First-principles data

Within rSCAN, CdNaP in F-43m (at the lattice parameters of NaCdAs) is found to have a computed E_g (direct) of 0.198 eV.

Experimentally, unstrained Cu3AsS4 (Pmn21) has a band gap of 1.24 eV. Within hybrid DFT (HSE06), Cu3AsS4 in Pmn21 (+1% biaxial strain in the (100) plane, other dimensions held) (remark: doubtful: the result may owe much to the strain of another method's geometry) is found to have a computed band-gap energy of 0.91 eV.

Within DFT (r2SCAN), PbSeSnTe in Pmm2 is found to have an atomic volume of 31.4 Å³/atom.

MoNbSi in Fmmm was studied in PET-OMAD-S (machine-learned potential), where its lowest zone-centre optic mode frequency (negative when imaginary) equals 132.7 cm-1.

BInNP in R3m was studied in DFT-PBEsol, where its E_form equals -0.23 eV atom⁻¹.

Within HSE06+D3(BJ), Br4PbZn in P2/m is found to have a highest Gamma-point phonon wavenumber of the calculated cell of 167.2 cm-1.

Hg4S3Se in I4/mmm was studied in PET-MAD-S 1.6 (machine-learned potential), where its E_form equals -0.09 eV atom⁻¹.

AsAuK2 in Cmcm was studied in hybrid DFT (HSE06) (remark: without LO-TO splitting), where its top zone-centre optical mode equals 211 cm-1.

Within PET-OMAD-S (machine-learned potential), ScAuSe2 in R3m is found to have an E_form of -0.96 eV atom⁻¹.

Within HSE12s, GePt2SiTi2 in R3m is found to have a computed E_g (direct) of 1.942 eV.

Ga2Ir3Zr2 in R-3m was studied in DFT (r2SCAN), where its crystal density equals 12.19 g/cm³, its mean distance to the closest neighbouring atom equals 2.574 Å, its unit-cell parameter a equals 4.556 Å, its lattice constant c equals 20.42 Å and its average distance from the Ga site to its 11 nearest neighbors equals 2.891 Å.

Na3MnH6 in R-3 (-1.2% biaxial strain in the (11-20) plane) was studied in CHGNet 0.3.0 (machine-learned potential), where its E_strained − E_unstrained equals -0.158 meV atom⁻¹ and its average in-plane stress (tensile positive) equals -0.703 GPa.

F2Mn2OS2Sr2 in I4/mmm was studied in DFT-PBEsol, where its polycrystalline shear modulus in the Voigt-Reuss-Hill approximation equals 38.95 GPa, its Young's modulus E in the Hill approximation equals 98.94 GPa, its highest spin moment of any atom equals 3.764 μ_B, its polycrystalline Poisson's ratio ν (Hill average) equals 0.270, its speed of sound (longitudinal, polycrystalline) equals 5.179 km/s and its transverse wave speed c_T in a polycrystalline solid equals 2.906 km/s.

Hf3SnO8 in I-42m was studied in DFT (r2SCAN) (remark: without LO-TO splitting), where its top zone-centre optical mode equals 728 cm-1.

C4CuGaN3P in R3m was studied in DFT-PBEsol, where its bulk modulus B equals 50 GPa.

Experiment gives SiC (R3m) a volume of 10.36 Å³/atom (diffraction). carborundum in Imm2 was studied in BEEF-vdW, where its atomic volume equals 11.0 Å³/atom.

Within DFT (r2SCAN), KLaTi2O6 in C2/m (-1% uniaxial strain along [010]) (remark: without LO-TO splitting) is found to have a top zone-centre optical mode of 832 cm-1.

Measurements on ScOF (P21/c) find a volume of 11.46 Å³/atom (diffraction). Within DFT (r2SCAN), monoclinic scandium oxide fluoride in P2_1/c is found to have an atomic volume of 11.4 Å³/atom.

Ga6InP4Sb3 in Cm was studied in PET-OMat-S+D3(BJ) (machine-learned potential), where its E_form equals -0.19 eV atom⁻¹.

Within r2SCAN+SOC, D03 Fe3Ga in Fm-3m (at 6 GPa) is found to have a computed band-gap energy of 0.00 eV.

Within DFT-PBEsol, GaInK2O4 in P2/m (remark: without LO-TO splitting) is found to have a top zone-centre optical mode of 521 cm-1.

BaGe2LaZn2 in P-3m1 was studied in hybrid DFT (HSE06), where its computed band-gap energy equals 0.00 eV.

When NbRhSn (F-43m) is measured, the volume is 19.21 Å³/atom (diffraction). Within vdW-DF-cx, NbRhSn in F-43m is found to have an atomic volume of 19.5 Å³/atom.

Within vdW-DF2, rock-salt lead monoselenide ((110) biaxial strain, ε_∥ = +2.4%, ε_⊥ = 0) is found to have an E_strained − E_unstrained of 10.50 meV atom⁻¹ and an average in-plane stress (tensile positive) of 2.034 GPa.

When unstrained Ni3Ta (I4/mmm) is measured, the volume is 12.26 Å³/atom (diffraction). Within DFT (r2SCAN), D022 Ni3Ta (under biaxial strain of -2.4% in the (100) plane) is found to have an atomic volume of 11.8 Å³/atom.

Within DFT (r2SCAN), Ge3Si4Sn in Cm is found to have a lowest zone-centre optic mode frequency (negative when imaginary) of 38.78 cm-1.

Within hybrid DFT (HSE06), As2B5PSb2 in Imm2 is found to have an atomic volume of 14.8 Å³/atom.

AgCu2I4 in P-42m (under biaxial strain of -1.2% in the (001) plane) was studied in hybrid DFT (HSE06), where its E_strained − E_unstrained equals 0.641 meV atom⁻¹ and its average in-plane stress (tensile positive) equals -0.176 GPa.

Within DFT (r2SCAN), O6Pt2Ti in P-31m is found to have a lowest zone-centre optic mode frequency (negative when imaginary) of 154.5 cm-1, an average κ_L at room temperature of 30.20 W/mK, a κ_L (⊥ c, 300 K) of 34.75 W/mK, a κ_ph ∥ c at room temperature of 21.08 W/mK and an average lattice thermal conductivity of the isotopically pure crystal at room temperature of 30.60 W/mK.

VPd3 in R-3m was studied in BLYP, where its average DOS within approximately ±0.4 eV of the Fermi level equals 1.075 states/eV per atom, its electron spin polarization in an energy window around E_F equals 71.92 % and its highest spin moment of any atom equals 1.569 μ_B.

WSiGe in P3212 (on the lattice of TaSiGe) was studied in hybrid DFT (HSE06), where its lowest zone-centre optic mode frequency (negative when imaginary) equals 109.1 cm-1.

Measurements on Mn (I-43m) at ambient pressure find a volume of 12.21 Å³/atom (298 K, diffraction). elemental manganese in R-3m (at 5 GPa) was studied in rev-vdW-DF2, where its atomic volume equals 10.3 Å³/atom.